Within DFT (PBEsol), a neutral vacant Ge site (site 1 of 2) in Ge3SiO8 in #12 (pure-element reservoirs, 48-atom supercell) is found to have a formation enthalpy of 11.47 eV.
Within DFT (PBE), a (100) slab of MgSiO3 (magnesium metasilicate) in #12 (film thickness 10.4 Å) is found to have a surface formation energy of 0.92 J/m^2.
A neutral Ga antisite on the Sb site (next to 2 Al and 2 Ga) in InGa2AlSb4 in #25 (-1.6% biaxial strain in the (001) plane ({001} in the parent tetragonal cell), 32-atom supercell, referenced to the pure elements) was studied in PET-OMAD-S (machine-learned potential), where its formation enthalpy equals 1.50 eV.
A neutral V vacancy in MoVS2Se2 in P-6m2 (24-atom cell) was studied in PBE+D3(BJ), where its average outward displacement of the defect's nearest neighbors equals 0.089 Å and its largest displacement magnitude among host-lattice atoms equals 0.106 Å.
RhAuPb4 in I422 was studied in DFT (PBE), where its volume equals 24.8 Å³ per atom.
the RuCoSi2(110) surface in #123 (film thickness 8.1 Å) was studied in DFT (PBEsol), where its DOS near EF (about ±0.2 eV) equals 0.393 states/eV per atom.
Within DFT (PBE), WRuO4 in #65 is found to have a unit cell dimension a of 6.799 Å, a unit-cell edge length b of 6.892 Å, a unit cell dimension c of 2.830 Å, a calculated density of 8.739 g/cm^3, a ⟨dNN⟩ of 1.972 Å and a shortest nearest-neighbor distance of 1.932 Å.
Within LDA+U, a neutral vacant Pd site in PdCu2O4 in #15 (cell size N_atoms = 28) is found to have a theoretical E_LUMO − E_HOMO of 0.000 eV.
B substituting for N in Fe3N in P6322 (25% B) was studied in DFT (PBE), where its unit cell dimension a equals 4.680 Å, its unit cell dimension c equals 4.318 Å, its average bond length at the dopant site (6 nearest neighbors) equals 1.974 Å and its ΔV_atom/V_atom equals 1.163 %.
the ScAl2P3(11-20) surface in #187 (film thickness 5.4 Å) was studied in DFT (PBEsol), where its DOS near EF (about ±0.2 eV) equals 0.361 states/eV per atom.
Within DFT (LDA), ScInO3 in #148 (remark: doubtful: it includes the strain energy of another functional's geometry) is found to have a heat of formation of -2.96 eV atom⁻¹.
MgLiSn in #216 was studied in r2SCAN+D3(BJ), where its DOS near EF (about ±0.2 eV) equals 0.394 states/eV per atom and its mean Fermi speed equals 8.777 10⁵ m/s.
the ScGaN2(11-20) surface in #156 (film thickness 5.1 Å) was studied in DFT (LDA), where its electron affinity equals 3.28 eV.
Au2O3 (gold sesquioxide) in #43 was studied in SevenNet-l3i5 (machine-learned potential), where its volume equals 14.1 Å³ per atom. Measurements on it find a volume of 12.95 Å³/atom (diffraction).
Within DFT (LDA), a neutral vacant Zn site in ZnSiCl6 in #148 (cell size N_atoms = 32) is found to have a theoretical largest energy gap near the Fermi level of 2.362 eV and a theoretical E_LUMO − E_HOMO of 0.000 eV.
Within DFT (r2SCAN), cristobalite silicon(IV) oxide in #92 is found to have a theoretical lowest direct bandgap of 6.333 eV. In experiments on SiO2 (P42/mnm), the optical gap is 8.75 eV (single crystal, 290 K, optical absorption threshold).
Within DFT (PBE), the TiFeB2(100) surface in #31 (film thickness 9.1 Å) (remark: not the ground state) is found to have a ⟨dNN⟩ of 1.974 Å, a slab thickness between the outermost nuclei of 7.645 Å and a shortest nearest-neighbor distance of 1.768 Å.
Within PET-OMat-S (machine-learned potential), HfTiO4 (hafnium titanate) in #7 is found to have a volume of 11.0 Å³ per atom.
Within DFT (r2SCAN), Ti2CuAl in #47 is found to have a heat of formation of -0.24 eV atom⁻¹.
Within DFT (PBE), an Au atom occupying a Co lattice site (site 1 of 2) in Co2NiAgAl4 in #47 (12.5% Au substitution) is found to have a DOS near EF (about ±0.4 eV) of 0.467 states/eV per atom, a spin polarisation of the electronic states near the Fermi level of -7.72 %, a total spin moment ms of the cell of 3.163 Bohr magnetons and a max. atomic spin moment ms of 0.614 Bohr magnetons.
Hg2Mg2S3Se in #156 was studied in DFT (PBEsol), where its theoretical largest energy gap near the Fermi level equals 0.431 eV and its theoretical E_LUMO − E_HOMO equals 0.431 eV.
Within DFT (PBE), the (100) surface of MnP-type NiSi in Pnma (5.2 Å film) is found to have a work function of 4.90 eV. In the lab, NiSi (Pnma) shows a work function of 4.7 eV.
Within DFT (PBE), ilmenite-type LiNbO3 in R-3 (remark: doubtful) is found to have an average electron effective mass of 2.50 m0.
In2GaAlO6 in #146 was studied in DFT (PBE), where its unit cell dimension a equals 5.265 Å and its unit cell dimension c equals 13.80 Å.
Within PBE+D3(BJ), a sheet of GeBi2I2 in R-3m (1 layer) is found to have a heat of formation of -0.27 eV atom⁻¹.
MgHf2O5 in Cmcm was studied in DFT (PBE), where its GH equals 65.44 GPa, its E_VRH equals 171.6 GPa, its Poisson's ratio (Voigt–Reuss–Hill average) equals 0.311, its polycrystalline longitudinal sound velocity equals 5.788 km s⁻¹ and its transverse acoustic velocity vT in polycrystalline form equals 3.030 km s⁻¹.
the zinc-blende SnGe(110) surface (H-passivated thin film, t = 10.8 Å) was studied in DFT (r2SCAN), where its E_vac − E_VBM equals 4.56 eV.
Within DFT (LDA), the (110) surface of L10 AuCu in P4/mmm (10.1 Å film) is found to have a work function of 5.20 eV.
the CsCNS(100) surface in #62 (film thickness 7.9 Å) was studied in DFT (PBE), where its E_vac − E_VBM equals 5.20 eV.
TiTaGe2Si2 in #5 was studied in DFT (PBE), where its heat of formation equals -0.39 eV atom⁻¹.
Within DFT (r2SCAN), a (100) slab of Pd4S (tetrapalladium sulfide) in #114 (film thickness 10.2 Å) is found to have a DOS near EF (about ±0.2 eV) of 0.787 states/eV per atom.
Sn9Si3O16 in C222 was studied in DFT (r2SCAN), where its unit cell dimension a equals 11.73 Å, its unit-cell edge length b equals 11.98 Å and its unit cell dimension c equals 5.727 Å.